DFT results

Formula; Space group; Case; Method; Remark; Result; observed
ordered Hf0.25Zr0.75N; P-6m2, No. 187; -; PBEsol; without LO-TO splitting; highest optical phonon frequency at Γ 650 cm⁻¹; -
TaRu2Al; P4/mmm, No. 123; -; r2SCAN; -; cell volume per atom 14.5 Å³ per atom; -
ceria (CeO2); Fm-3m; +1.5% biaxial strain in the (001) plane, other dimensions held; HSEsol; -; computed minimum direct band gap 3.493 eV; unstrained CeO2 (fluorite, Fm-3m): smallest direct gap 3.37 eV (powder, diffuse reflectance)
ScC2; P6/mmm; -; r2SCAN; -; "density of states within about 0.2 eV of the Fermi energy 0.330 states/eV per atom; avg. Fermi velocity vF 6.716 10⁵ m/s"; -
NaNCO; R3m; +1.5% biaxial strain in the (0001) plane; PET-MAD-S 1.6 (machine-learned potential); -; cell volume per atom 14.3 Å³ per atom; unstrained NaNCO (R3m): volume 13.93 Å³/atom (diffraction)
MgNiP; F-43m, No. 216; -; PBEsol; -; cell volume per atom 14.2 Å³ per atom; -
B1 barium monosulfide; -; -0.75% equibiaxial strain in (111); r2SCAN; -; "mh* (harmonic average over directions) 0.620 m_e; strain energy 0.956 meV atom⁻¹; average of the two in-plane principal stresses (tension taken as positive) -0.548 GPa"; -
NaMg2; Cmcm, No. 63; -; PET-OMAD-S (machine-learned potential); -; cell volume per atom 25.4 Å³ per atom; -
Nowotny–Juza lithium zinc nitride; -; -; PBEsol; -; "a-axis length 4.859 Å; density ρ 4.998 g/cm³; nearest-neighbor distance averaged over all atoms 2.104 Å; avg. distance from N to its 8 NNs 2.104 Å"; a = 4.877 Å (C1_b, ordered), density 4.61 g/cm³ (antifluorite type)
matlockite-type BaFBr; P4/nmm; -; PET-OMAD-S (machine-learned potential); without LO-TO splitting; highest optical phonon frequency at Γ 255 cm⁻¹; -
ordered CdS0.5Se0.5; P-4m2, No. 115; -0.8% equibiaxial strain in (001); PBE; -; "mh* (harmonic average over directions) 0.207 m_e; strain energy 0.574 meV atom⁻¹; average of the two in-plane principal stresses (tension taken as positive) -0.369 GPa"; -
Ti3CN2; I4/mmm; on the lattice of Zr3CN2; PBEsol; -; "nearest-neighbor distance averaged over all atoms 2.153 Å; avg. NN distance at the Ti site (6 neighbors) 2.297 Å"; -
cubic zinc monoselenide; -; [001] axis strained uniaxially by -2%; WC; -; CBM effective mass 0.09 m_e; unstrained ZnSe (zincblende, F-43m): electron mass 0.14 m_e (300 K)
CaCN2; R-3m; +0.8% biaxial strain in the (0001) plane; r2SCAN; -; CBM effective mass 0.60 m_e; -
Ca2ZnP2; I4/mmm, No. 139; -; r2SCAN; -; "density ρ 2.654 g/cm³; nearest-neighbor distance averaged over all atoms 2.467 Å; a-axis length 4.161 Å; c-axis length 15.00 Å; first-shell ⟨d⟩ at the P site 2.185 Å"; -
Na5Mg; P-62m, No. 189; -; PBEsol; -; "density of states within about 0.4 eV of the Fermi energy 0.469 states/eV per atom; G_Hill 4.65 GPa; Young's modulus (Voigt–Reuss–Hill average) 12.17 GPa; highest Γ-point phonon frequency of the simulation cell 144.1 cm⁻¹; ΔH_mix from the P63/mmc end members Na and Mg 61.12 meV atom⁻¹; νH 0.310"; -
SrAlSiH; P3m1, No. 156; -; PBE0@PBE; -; computed Eg 1.61 eV; band gap 0.63 eV (powder, optical absorption)
KYO2; R-3m; -; r2SCAN; -; CBM effective mass 0.69 m_e; -
B2 nickel monoaluminide; -; -; PBEsol; -; cell volume per atom 11.7 Å³ per atom; volume 11.96 Å³/atom (diffraction)
ordered SbP1.5As0.5Al; P3m1, No. 156; -; PBEsol; -; density of states within about 0.2 eV of the Fermi energy 0.375 states/eV per atom; -
ordered Ta0.5Nb0.5; P4/nmm, No. 129; -; PBEsol; -; ρ(300 K) 17.0 micro-ohm cm; Ta0.5Nb0.5 (alloy, Im-3m): resistivity 16.66 μΩ cm (300 K, drawn wire)
Rb3Sb (trirubidium antimonide); Fm-3m, No. 225; in the K3Sb lattice; PBEsol; doubtful; "⟨ε∞⟩ 6.878; directionally averaged long-wavelength refractive index 2.623"; -
sphalerite (zinc monosulfide); -; +1.5% equibiaxial strain in (001); PET-OMat-S (machine-learned potential); -; cell volume per atom 20.5 Å³ per atom; unstrained ZnS (F-43m): volume 20.51 Å³/atom (diffraction)
CSiGe2; P-4m2, No. 115; -; PBEsol; -; ΔEf 0.50 eV/atom; -
BN (boron nitride); P-6m2, No. 187; -; HSE06@PBE; -; computed minimum direct band gap 5.837 eV; BN (hexagonal (h-BN), P63/mmc): smallest direct gap 6.45 eV (film, doped, 300 K, photocurrent excitation spectroscopy)
NaZnP; P4/nmm, No. 129; -; PBEsol; -; "G_Hill 28.97 GPa; Young's modulus (Voigt–Reuss–Hill average) 72.71 GPa; C11 116.2 GPa; C12 18.69 GPa; C13 24.81 GPa"; -
NiAs-type palladium monotelluride; -; [0001] axis strained uniaxially by -3.6%; PET-OMat-S (machine-learned potential); -; "strain energy 8.775 meV atom⁻¹; uniaxial tensile stress (negative in compression) -3.690 GPa"; -
HfTa3Al2C2; P3m1, No. 156; -; PBEsol; -; "density of states within about 0.2 eV of the Fermi energy 0.321 states/eV per atom; G_Hill 128.5 GPa; Young's modulus (Voigt–Reuss–Hill average) 314.8 GPa; C11 352.2 GPa; C12 108.2 GPa; C13 118.1 GPa"; -
rock-salt potassium iodide; -; -; LDA; -; "G_Hill 7.38 GPa; Young's modulus (Voigt–Reuss–Hill average) 19.23 GPa; C11 40.85 GPa; C12 3.85 GPa; C44 3.55 GPa"; shear modulus 6.2 GPa (cubic), Young's modulus 15 GPa (polycrystal, 298 K), C11 26.7 GPa (single crystal, 293 K, ultrasonic), C12 4.5 GPa (cubic, single crystal, 300 K), C44 3.64 GPa (cubic, single crystal, 300 K)
AlB2-type scandium diboride; -; -; SevenNet-0 (machine-learned potential); -; cell volume per atom 10.1 Å³ per atom; volume 10.08 Å³/atom (diffraction)
Ti2CuAl; I4/mmm, No. 139; -; PET-MAD-S 1.6 (machine-learned potential); -; "G_Hill 55.28 GPa; Young's modulus (Voigt–Reuss–Hill average) 143.6 GPa; C11 170.9 GPa; C12 65.66 GPa; C13 109.5 GPa; C33 176.2 GPa"; -
AuCu3-type Pt3Lu; -; -; PBEsol; -; cell volume per atom 16.3 Å³ per atom; volume 16.33 Å³/atom (diffraction)